DFT-r2SCAN gives RhGe [Pnma] an EFG tensor eigenvalue Vzz for Rh of 6.09 ×10²¹ V/m², an electric field gradient asymmetry η at the rhodium nucleus of 0.12, an EFG tensor eigenvalue Vzz for Ge of -8.12 ×10²¹ V/m², an electric field gradient asymmetry η at the germanium nucleus of 0.18, an unsigned quadrupole coupling constant (QCC) of Ge of 38.5 MHz and a Ge NQR frequency ν_NQR (highest line) of 6.40 MHz.
r2SCAN+rVV10 gives BrCdHSe [C2/m, #12] an EFG tensor eigenvalue Vzz for Cd of 11.6 ×10²¹ V/m², an electric field gradient asymmetry η at the cadmium nucleus of 0.03, an EFG tensor eigenvalue Vzz for H of 1.68 ×10²¹ V/m², an electric field gradient asymmetry η at the hydrogen nucleus of 0.03, an unsigned quadrupole coupling constant (QCC) of H of 0.116 MHz and a H NQR frequency ν_NQR (highest line) of 0.088 MHz.
DFT-r2SCAN predicts that P-phase NaNbO3 [Pbcm] has an EFG tensor eigenvalue Vzz for Nb of 2.87 ×10²¹ V/m², an electric field gradient asymmetry η at the niobium nucleus of 0.85, an unsigned quadrupole coupling constant (QCC) of Nb of 22.2 MHz and a Nb NQR frequency ν_NQR (highest line) of 3.48 MHz. Measurements on NaNbO3 (Pmc21) find a field gradient asymmetry of 0.7 (for Nb, give or take 0.1, by nuclear magnetic resonance) and a quadrupole coupling of 20.3 MHz (for Nb, for ⁹³Nb, by nuclear magnetic resonance).
DFT-r2SCAN predicts that SrAuZn [Pnma] has an EFG tensor eigenvalue Vzz for Sr of 1.10 ×10²¹ V/m², an electric field gradient asymmetry η at the strontium nucleus of 0.52, an unsigned quadrupole coupling constant (QCC) of Sr of 8.10 MHz, a Sr NQR frequency ν_NQR (highest line) of 1.32 MHz, an EFG tensor eigenvalue Vzz for Zn of 2.96 ×10²¹ V/m² and an electric field gradient asymmetry η at the zinc nucleus of 0.13.
DFT-r2SCAN gives Au₄Ge₂Si₂Y₃ [Immm, #71] an EFG tensor eigenvalue Vzz for Ge of -8.25 ×10²¹ V/m², an electric field gradient asymmetry η at the germanium nucleus of 0.47, an unsigned quadrupole coupling constant (QCC) of Ge of 39.1 MHz, a Ge NQR frequency ν_NQR (highest line) of 6.40 MHz, an EFG tensor eigenvalue Vzz for Si of -2.63 ×10²¹ V/m² and an electric field gradient asymmetry η at the silicon nucleus of 0.97.
r2SCAN+U gives Cs4KLiFe2F12 [R-3m] an EFG tensor eigenvalue Vzz for K of -0.33 ×10²¹ V/m², an electric field gradient asymmetry η at the potassium nucleus of 0.00, an unsigned quadrupole coupling constant (QCC) of K of 0.481 MHz, a K NQR frequency ν_NQR (highest line) of 0.241 MHz, an EFG tensor eigenvalue Vzz for Li of 0.095 ×10²¹ V/m² and an electric field gradient asymmetry η at the lithium nucleus of 0.00.
DFT-r2SCAN predicts that Al₄Ca₂Pd₃Pt [P-4m2, #115] has an EFG tensor eigenvalue Vzz for Ca of 0.66 ×10²¹ V/m², an electric field gradient asymmetry η at the calcium nucleus of 0.61, an unsigned quadrupole coupling constant (QCC) of Ca of 0.649 MHz and a Ca NQR frequency ν_NQR (highest line) of 0.134 MHz.
r2SCAN+rVV10 predicts that AlCa₂F₉Pb [P-1, #2] has an EFG tensor eigenvalue Vzz for Pb of -15.4 ×10²¹ V/m², an electric field gradient asymmetry η at the lead nucleus of 0.10, an EFG tensor eigenvalue Vzz for Al of 0.56 ×10²¹ V/m², an electric field gradient asymmetry η at the aluminum nucleus of 0.42, an unsigned quadrupole coupling constant (QCC) of Al of 2.00 MHz and an Al NQR frequency ν_NQR (highest line) of 0.580 MHz.